Calculated properties

formula, symmetry, system, method, result, lab value
FePdPtNi, Pmmm, at the lattice parameters of FeCoPtNi, GGA-PBE, density of states N(E) averaged over approximately EF ± 0.2 eV 0.886 states/eV per atom; Fermi velocity averaged over the Fermi surface 3.180 10⁵ m/s; spin polarization around the Fermi energy -56.72 %; largest single-site spin moment (m_max) 3.006 μ_B, -
NiCoIn, P6₃/mmc, -, PET-OMat-S (machine-learned potential), Voigt–Reuss–Hill shear modulus 31.24 GPa; Young's modulus (Voigt–Reuss–Hill average) 86.99 GPa; second-order elastic constant C11 199.9 GPa; second-order elastic constant C12 157.4 GPa; second-order elastic constant C13 46.78 GPa; second-order elastic constant C33 310.3 GPa, -
N-phase NaNbO₃, -, -, MACE-MPA-0 (machine-learned potential), bulk modulus B0 97 GPa, NaNbO3 (Pbcm): bulk modulus = 157.5 GPa (298 K)
Fe2CoMn, P4/mmm, -, LDA, density of states N(E) averaged over approximately EF ± 0.2 eV 1.383 states/eV per atom; Fermi velocity averaged over the Fermi surface 2.037 10⁵ m/s; spin polarization around the Fermi energy -0.02 %; largest single-site spin moment (m_max) 2.098 μ_B, -
NaFeO₂, C2/m, "+1% (100) biaxial strain, out-of-plane dimension fixed", LDA+U, largest single-site spin moment (m_max) 4.149 μ_B, "unstrained NaFeO2 (β, Pna21): ordered moment = 4.2 μB (for Fe, 290 K)"
AuZn, P6₃/mmc, at the lattice parameters of AuSn, GGA-PBEsol, average nearest-neighbor distance 2.818 Å; avg. NN distance at the Zn site (6 neighbors) 2.859 Å, -
zinc-blende GaN, F-43m, +0.75% uniaxial strain along [111], r2SCAN+D3(BJ), V/N 11.7 Å3/atom, unstrained GaN (P63mc): volume = 11.52 Å³/atom (diffraction)
ordered Sn₀.₅Ge₀.₂₅Si₀.₂₅, P4̄m2, under 4.5 GPa pressure, PET-MAD-S 1.6 (machine-learned potential), V/N 26.2 Å3/atom, -
FeCu, I4₁/amd, -, MACE-MPA-0 (machine-learned potential), bulk modulus B0 150 GPa, -
ordered Sn₀.₁₂₅Ge₀.₁₂₅Si₀.₇₅, R3m, under 1 GPa pressure, GFN1-xTB (tight binding), lowest optical phonon frequency at Γ (imaginary shown as negative) 55.09 cm⁻¹, -
Pd, Fm-3m, -, GGA-PBE, density of states N(E) averaged over approximately EF ± 0.2 eV 2.254 states/eV per atom; Fermi velocity averaged over the Fermi surface 2.720 10⁵ m/s; Voigt–Reuss–Hill shear modulus 48.69 GPa; Young's modulus (Voigt–Reuss–Hill average) 133.0 GPa; second-order elastic constant C11 200.9 GPa; second-order elastic constant C12 148.2 GPa, "shear modulus = 43.5 GPa (fcc), Young's modulus = 112 GPa (fcc, 298 K), C11 = 227.1 GPa (cubic, single crystal), C12 = 171 GPa (fcc, single crystal)"
CrN, I4/mmm, (001) in-plane biaxial strain of -3%, LDA, density of states N(E) averaged over approximately EF ± 0.4 eV 0.770 states/eV per atom; largest single-site spin moment (m_max) 2.110 μ_B, "unstrained CrN (phase not stated): ordered moment = 2.36 μB (for Cr, 4.2 K, low-temperature distorted phase, neutron diffraction)"